Calculated properties

Calculations on Al2Nb (P6/mmm, No. 191) with r2SCAN yield a volume of 16.2 Å³ per atom.

With HSE06, we obtain for GeSi5Sn4 (R3m, No. 160) a volume of 25.9 Å³ per atom.

With HSE06+D3(BJ), we obtain for NbS3TeW (P3m1, No. 156) a volume of 18.8 Å³ per atom.

Calculations on CSc2 (Pnnm, No. 58) with MS-B86bl yield a volume of 17.4 Å³ per atom.

With SevenNet-l3i5 (machine-learned potential), we obtain for La6Zn4AlSn (I4/mmm) a volume of 27.6 Å³ per atom.

Calculations on BK3P2 (C2/c, No. 15) with r2SCAN yield a volume of 29.0 Å³ per atom. In the lab, it shows a volume of 29.20 Å³/atom (diffraction).

Calculations on TiNH (F-43m) with MACE-MPA-0 (machine-learned potential) yield a volume of 8.1 Å³ per atom.

Calculations on F6NaOs (R-3m, No. 166) with LDA yield a volume of 12.2 Å³ per atom.

Calculations on Au4PdSr (Amm2, No. 38) with BEEF-vdW yield a volume of 22.0 Å³ per atom.

With r2SCAN, we obtain for Ba2BeN2 (I4/mmm, No. 139) a volume of 20.4 Å³ per atom.

With PET-MAD-S 1.6 (machine-learned potential), we obtain for RhGaS (Pmn21) a volume of 16.2 Å³ per atom.

Calculations on antiperovskite Ca3OSn ((111) in-plane biaxial strain of -0.75%) with PBEsol yield a volume of 21.5 Å³ per atom. In the lab, unstrained Ca3OSn (Pm-3m) shows a volume of 22.59 Å³/atom (diffraction).